First-principles data

At the optB88-vdW level, YZrAl in P4/nmm, tetragonal shows a volume of 24.6 Å³/atom.

According to r2SCAN, Ba2Al3InSe4Te4 in Pm, monoclinic has a hole mass (harmonic mean over directions) of 0.692 m_e, a highest zone-centre vibration of the computed cell of 390.6 cm⁻¹ and an energy of mixing from BaAl2Se2Te2 and BaIn2Se2Te2 in the Cccm structure of 5.970 meV/atom.

According to r2SCAN, CrCu5 in Cmmm, orthorhombic has a volume of 12.1 Å³/atom.

According to GLLB-SC, BeO in F-43m has a calculated smallest direct gap of 11.23 eV. When BeO (wurtzite, P63mc) is measured, the band gap is 10.6 eV.

At the HSE06 level, PtTiCu2 in Cmmm, orthorhombic shows a density of states within about 0.2 eV of the Fermi level of 0.358 states/eV per atom and a mean Fermi velocity of 5.435 10⁵ m/s.

According to Stillinger-Weber (force field), Cd3HgSTe3 in P3m1, trigonal has a bulk modulus of 47 GPa.

At the HSE06 level, Mg4ZnO5 in Immm, orthorhombic (at 2 GPa) shows a calculated band gap of 5.26 eV.

According to LDA, Na2MgHgF6 in R3, rhombohedral has a volume of 12.7 Å³/atom.

At the HSE06 level, caesium metaphosphate in Immm, orthorhombic shows a highest zone-centre vibration of the computed cell of 1299 cm⁻¹.

At the SCAN+rVV10 level, Hf3Ru2Cu in P4/mmm shows a density of states within about 0.2 eV of the Fermi level of 0.475 states/eV per atom.

According to HSE06+D3(BJ), SrBi2O4 in C2/m, monoclinic (uniaxial strain ε = +1% along [001]) has a volume of 17.3 Å³/atom.

According to LDA, Ti2Pt2AlSb in I-42d, tetragonal has a calculated smallest direct gap of 0.737 eV.